First-principles data

Q: What does r2SCAN+U give for the Fe3TiO6(001) surface in No. 1 (on: anion)?
A: The ΔE_H* (anion site) is -0.89 eV.

Task: estimate the HSE06+D3 result for roquesite (CuInS2).
Answer: mean atomic volume 20.6 Å³/atom
When CuInS2 (I-42d) is measured, the volume is 21.20 Å³/atom (diffraction).

Task: estimate the G0W0 with spin-orbit coupling result for Ca3Ga2O6 in No. 139.
Answer: calculated Eg 3.95 eV

Q: What does DFT-r2SCAN give for the ZrMoO4(112) surface in No. 141?
A: The surface energy γ is 1.13 J m⁻².

Q: What does DFT-r2SCAN give for the Hf2ZnAl5(010) surface in No. 55?
A: The surface energy γ is 1.69 J m⁻².

Task: estimate the r2SCAN+rVV10 result for Sr6Pb2O in No. 14.
Answer: magnetization M 0.00 μB per atom

Task: estimate the r2SCAN+rVV10 result for the (100) surface of Au2(SeO3)2(SeO4) in Cmc21.
Answer: surface energy γ 0.65 J m⁻²

Task: estimate the DFT-r2SCAN result for CeCo9Si4 in No. 140.
Answer: mean atomic volume 12.2 Å³/atom

Q: What does GW (G0W0@r2SCAN) give for monoclinic HfO2 in No. 14 (start: r²SCAN)?
A: The calculated Eg is 6.21 eV.
As measured, HfO2 (P21/c) has a band gap of 5.8 eV (monoclinic).

Q: What does G0W0@r2SCAN, with the vacuum from r2SCAN give for the Y3GaO6(110) surface in No. 36?
A: The one-shot GW electron affinity at the most stable facet is 0.84 eV and the ionisation energy of the most stable surface (G₀W₀) is 6.87 eV.

Task: estimate the r2SCAN+U result for Bi2FeO6 in No. 136.
Answer: formation energy per atom -1.21 eV/atom

Task: estimate the r2SCAN+U result for Bi28Mo2O47 in P1.
Answer: D_calc 8.48 g/cm3 and ΔE vs. competing phases 28 meV atom⁻¹

Q: What does DFT-r2SCAN give for the WGeAs(110) surface in No. 12?
A: The surface energy γ is 1.56 J m⁻².

Task: estimate the DFT-r2SCAN result for NbSn in No. 198.
Answer: shear modulus μ 46 GPa and Young modulus 125 GPa

Q: What does r2SCAN+U give for Li6Ni9(PO4)8 in No. 2?
A: The shear modulus μ is 67 GPa and the Young modulus is 169 GPa.

Q: What does G0W0@r2SCAN give for Ag2HgSiTe4 in No. 121 (start: r²SCAN)?
A: The minimum over k of Ec(k) − Ev(k) in r2SCAN-based G0W0 is 0.79 eV and the G₀W₀/r²SCAN gap difference Eg(direct) − Eg(fundamental) is 0.00 eV.

Task: estimate the r2SCAN+rVV10 result for the (211) surface of NiV9O15 in P-1.
Answer: vacuum work function 3.93 eV

Q: What does r2SCANh give for In7Ga24VN32 in P-43m (remark: the magnetic order is undecided)?
A: The largest atom-resolved magnetic moment is 1.49 μB and the volume magnetization μ0M is 0.03 T.

Task: estimate the r2SCAN+rVV10 result for the In5Bi2Te(111) surface in No. 140.
Answer: surface energy γ 0.46 J m⁻²

Task: estimate the DFT-r2SCAN result for AsSe2 in No. 5.
Answer: magnetization M 0.00 μB per atom

Task: estimate the RPBE result for the (11-20) surface of Zr6NiGa2 in P-62m.
Answer: RPBE adsorption energy of O -3.357 eV

Q: What does DFT-r2SCAN give for a Ni interstitial defect in Pd5B in No. 14?
A: The binding energy of a single interstitial Ni atom is -2.51 eV, the ΔV_rel(Ni_i) is 18.0 Å³ and the M_tot(host cell + one Ni atom) − M_tot(host cell) is 1.82 μB.

Q: What does DFT-r2SCAN give for Fe10AlB3 in Fm-3m?
A: The formation energy per atom is -0.12 eV/atom.

Q: What does r2SCANh give for Ag7Cd4MnSi4S16 in No. 1?
A: The largest atom-resolved magnetic moment is 4.07 μB and the volume magnetization μ0M is 0.07 T.